First-principles data

Formula & Space group & System & Theory & Remark & Result & measured \\
\hline
Cs$_2$AgCoF$_6$ & Fm$\bar{3}$m, no. 225 & - & DFT (PBEsol) & - & cell volume per atom 16.3 A^3/atom & - \\
In2TeSe & R3m & - & DFT (LDA) & doubtful & single-crystal elastic constant C44 9.84 GPa; isotropic Poisson ratio (VRH) 0.281 & - \\
Ge$_3$Si$_3$N$_8$ & R3, no. 146 & - & DFT (PBE) & - & unit cell dimension a 9.445 Å; lattice constant c 5.800 Å; ρ 4.606 g/cm3; avg. NN distance r$_{NN}$ 1.775 Å & - \\
W$_2$Mo$_2$Ru$_3$Rh & Pm, no. 6 & uniaxial strain ∥ [100]: -1.2% & DFT (r2SCAN) & - & unit cell dimension a 6.452 Å; b-axis length 2.774 Å; lattice constant c 6.555 Å; ρ 13.71 g/cm3; avg. NN distance r$_{NN}$ 2.705 Å; distance from molybdenum to the closest atom in its first coordination shell 2.694 Å & - \\
Bi$_6$TeSe$_5$ & P3m1, no. 156 & - & PET-OMAD-S+D3(BJ) (machine-learned potential) & without LO-TO splitting & highest phonon wavenumber at q = 0 (without LO–TO splitting) 169 cm⁻¹ & - \\
AgIn & P4/mmm, no. 123 & - & DFT (PBE) & without LO-TO splitting & highest phonon wavenumber at q = 0 (without LO–TO splitting) 123 cm⁻¹ & - \\
Rb$_4$PCl & P$\bar{6}$m2, no. 187 & 0.5 GPa & DFT (PBEsol) & - & calculated energy gap 0.18 eV & - \\
Mg$_6$As$_2$BiSb & Ama2, no. 40 & - & SevenNet-l3i5 (machine-learned potential) & - & enthalpy of formation -0.39 eV atom⁻¹ & - \\
SrPbF4 & P4/nmm & - & r2SCAN+D3(BJ) & - & cell volume per atom 15.9 A^3/atom & - \\
cubic ThO$_2$ & - & - & PBE0 & - & calculated direct band gap 7.058 eV & band gap 5.75 eV \\
ZrTiS$_4$ & P4/nbm, no. 125 & initial space group P4/nbm & DFT (PBE) & - & cell volume per atom 19.8 A^3/atom & - \\
HgZnS$_2$ & P6$_3$mc, no. 186 & - & HSE06@PBE & - & calculated direct band gap 1.365 eV & - \\
Ga4Sb3N & P-43m & - & DFT (r2SCAN) & - & minimum optical phonon frequency ω$_{min}$ at the Γ point (imaginary modes negative) 66.61 cm⁻¹ & - \\
Pt$_3$Ga$_7$ & Im$\bar{3}$m, no. 229 & - & DFT (PBEsol) & - & cell volume per atom 16.8 A^3/atom & - \\
PdMg$_3$ & Pm$\bar{3}$m, no. 221 & - & LAK & - & enthalpy of formation -0.32 eV atom⁻¹ & - \\
SiGe & Imm2, no. 44 & - & MACE-MPA-0 (machine-learned potential) & - & shear modulus (VRH average) 44.07 GPa; E$_{VRH}$ 111.5 GPa; isotropic Poisson ratio (VRH) 0.265; Vickers hardness (empirical model) 6.654 GPa; aggregate compressional wave velocity V$_P$ 5.979 km/s; S-wave velocity of the polycrystalline material 3.383 km/s & - \\
ferruccite (NaBF$_4$) & - & shear strain of +2.4% between the [010] and [001] directions & DFT (LDA) & doubtful & directional harmonic mean hole mass ⟨1/m$_h$*⟩⁻¹ 4.667 m0 & - \\
PtPd3CuAl3 & P4mm & - & PET-OMat-S (machine-learned potential) & - & single-crystal elastic constant C11 157.1 GPa; single-crystal elastic constant C12 160.3 GPa; single-crystal elastic constant C13 145.0 GPa; single-crystal elastic constant C33 192.0 GPa; single-crystal elastic constant C44 71.51 GPa & - \\
ThIrZn & P$\bar{6}$2m, no. 189 & - & MACE-MPA-0 (machine-learned potential) & - & enthalpy of formation -0.75 eV atom⁻¹ & - \\
SrCrOF4 & Fdd2 & - & DFT (r2SCAN) & - & net magnetic moment μ 0.29 μB per atom & - \\
zero-dimensional perovskite Cs$_4$PbBr$_6$ & R$\bar{3}$c, no. 167 & - & PW91 & - & cell volume per atom 45.3 A^3/atom & volume 42.84 Å³/atom (diffraction) \\
Ir$_7$Pt & Cmmm, no. 65 & +2.4% (010) biaxial strain, out-of-plane dimension fixed & DFT (PBEsol) & - & near-Fermi-level density of states (DOS, window half-width ≈ 0.2 eV) 1.096 states/eV per atom; strain energy 40.60 meV/atom; avg. in-plane stress (+ = tension) 17.93 GPa & - \\
Sr$_2$HfTiO$_6$ & Pmm2, no. 25 & +3% isotropic strain within the (001) plane & DFT (PBEsol) & - & strain energy 24.09 meV/atom; avg. in-plane stress (+ = tension) 9.807 GPa & - \\
Li$_2$TaNbO$_6$ & R3, no. 146 & 3 GPa & DFT (PBEsol) & - & cell volume per atom 10.3 A^3/atom & - \\
HfTa$_5$C$_6$ & C2/m, no. 12 & shear strain of +1.5% between the [010] and [001] directions & DFT (PBE) & - & near-Fermi-level density of states (DOS, window half-width ≈ 0.4 eV) 0.300 states/eV per atom; strain energy 1.755 meV/atom; σ$_{shear}$ 3.282 GPa & - \\
GaAl3As3Sb & Imm2 & - & DFT (PBEsol) & doubtful: the gap is so narrow that the bands may be inverted & directional harmonic mean hole mass ⟨1/m$_h$*⟩⁻¹ 0.174 m0 & - \\
HfZrN$_2$ & P$\bar{6}$m2, no. 187 & uniaxial strain ∥ [1$\bar{1}$00]: +0.5% & optB86b-vdW & - & cell volume per atom 11.8 A^3/atom & - \\
Li$_4$MnF$_8$ & P2, no. 3 & - & PBE+U & - & net magnetic moment μ 0.23 μB per atom & - \\
Cs$_2$NaI$_3$ & P$\bar{3}$m1, no. 164 & - & DFT (PBE) & doubtful & minimum optical phonon frequency ω$_{min}$ at the Γ point (imaginary modes negative) 30.99 cm⁻¹ & - \\
Hg$_4$SSe$_2$Te & P3m1, no. 156 & - & SevenNet-0 (machine-learned potential) & - & cell volume per atom 31.4 A^3/atom & - \\
Ge$_2$SSe & - & two-dimensional crystal, both in-plane lattice constants changed by +1% & WC & - & minimum optical phonon frequency ω$_{min}$ at the Γ point (imaginary modes negative) 71.36 cm⁻¹ & - \\
MgAs$_2$O$_6$ & Cmmm, no. 65 & - & DFT (r2SCAN) & doubtful: it includes the strain energy of another functional's geometry & enthalpy of formation -1.67 eV atom⁻¹ & - \\